Calculated properties

[GGA-PBEsol] Cs2TiCl3Br3 (space group R3m), at 1.5 GPa: volume per atom = 28.7 Å³ per atom
[PBE+D3(BJ)] GaB5N3P3 (space group Amm2): volume per atom = 12.8 Å³ per atom
[GGA-PBEsol] silver tetrafluoroaurate (space group I4/mcm), -1% isotropic strain within the (001) plane: volume per atom = 14.4 Å³ per atom; vs measured: unstrained AgAuF4 (I4/mcm): volume = 15.12 Å³/atom (diffraction)
[GGA-PBEsol] InTl2GaSe4 (space group P2/m), +1.5% biaxial strain in the (001) plane: volume per atom = 25.4 Å³ per atom
[PET-OMat-S (machine-learned potential)] TbCoAgB2 (space group I-4m2): volume per atom = 12.9 Å³ per atom
[WC] rock salt lanthanum monoselenide (space group Fm-3m): volume per atom = 27.3 Å³ per atom; vs measured: volume = 27.65 Å³/atom (diffraction)
[r²SCAN] bcc cobalt: volume per atom = 11.0 Å³ per atom; vs measured: Co (Fm-3m): volume = 11.13 Å³/atom (diffraction)
[GGA-PBEsol] MgNaHBr2 (space group P2/m): volume per atom = 20.8 Å³ per atom
[SevenNet-0 (machine-learned potential)] Nb5TaN6 (space group P-6m2), at 20 GPa: volume per atom = 10.3 Å³ per atom
[GGA-PBEsol] ordered Ga0.25Al0.75N (space group Cm), Cm ordered phase, 42% dissimilar pairs: volume per atom = 10.7 Å³ per atom
[revPBE] B20 cobalt monosilicide (space group P2_13): volume per atom = 11.0 Å³ per atom
[GGA-PBE] ordered Mg0.5Zn0.5O (space group Cm): volume per atom = 12.4 Å³ per atom
[GGA-PBEsol] VTa2N3 (space group P-6): volume per atom = 10.5 Å³ per atom
[PET-OMAD-S (machine-learned potential)] ZrSiC2 (space group P6_3mc): volume per atom = 13.2 Å³ per atom
[GGA-PBEsol] Sn3SiO8 (space group Immm): volume per atom = 11.1 Å³ per atom
[GGA-PBE] molybdenum (space group P6_3/mmc): volume per atom = 16.1 Å³ per atom; vs measured: Mo (Im-3m): volume = 15.58 Å³/atom (diffraction)
[MACE-MPA-0 (machine-learned potential)] NbRuSr2O6 (space group I4/m): volume per atom = 13.1 Å³ per atom
[PET-MAD-S 1.6 (machine-learned potential)] Al2Ni9Nb (space group P4/mmm): volume per atom = 11.3 Å³ per atom
[PET-MAD-S 1.6 (machine-learned potential)] Ca3PF3 (space group Pm-3m): volume per atom = 21.0 Å³ per atom
[PBE+U] Fe3Y2Gd2C6 (space group R-3m): volume per atom = 14.7 Å³ per atom
[GGA-PBEsol] VTaO4 (space group I-4m2), spins alternating (110) planes: volume per atom = 11.8 Å³ per atom
[GGA-PBEsol] NbP (space group I41md): volume per atom = 15.5 Å³ per atom
[GGA-PBE] lithium iodide (space group Fm-3m), at 2 GPa: volume per atom = 25.1 Å³ per atom; vs measured: LiI (Fm-3m) at ambient pressure: volume = 27.00 Å³/atom (diffraction)
[GGA-PBEsol] GeSi5C6 (space group Cm): volume per atom = 10.6 Å³ per atom
[SevenNet-l3i5 (machine-learned potential)] GeCSi6 (space group Pm), -1.5% biaxial strain in the (001) plane: volume per atom = 17.8 Å³ per atom
[GGA-PBEsol] Hf2ThO6 (space group C2/m): volume per atom = 14.3 Å³ per atom
[GGA-PBEsol] ordered In1.5Ga0.5O3 (space group R3), -1.6% isotropic strain within the (0001) plane: volume per atom = 11.7 Å³ per atom
[MACE-MPA-0+D3(BJ) (machine-learned potential)] VTaO5 (space group Cm): volume per atom = 13.2 Å³ per atom; vs measured: VTaO5 (Pnma): volume = 16.19 Å³/atom (diffraction)
[PBE+D3(BJ)] 1T-PtSe2 (space group P-3m1), at 2 GPa: volume per atom = 19.2 Å³ per atom; vs measured: PtSe2 (P-3m1) at ambient pressure: volume = 20.18 Å³/atom (diffraction)
[GGA-PBEsol] PbBaPI (space group Pmm2): volume per atom = 45.5 Å³ per atom
[MACE-MPA-0 (machine-learned potential)] Zr2HF (space group P-4m2) (remark: doubtful: it relaxed to a cell whose proportions differ from the given one's by over 8%): volume per atom = 14.9 Å³ per atom
[GGA-PBE] VRuBa2O6 (space group P4/mmm), +2% uniaxial deformation along [110]: volume per atom = 13.0 Å³ per atom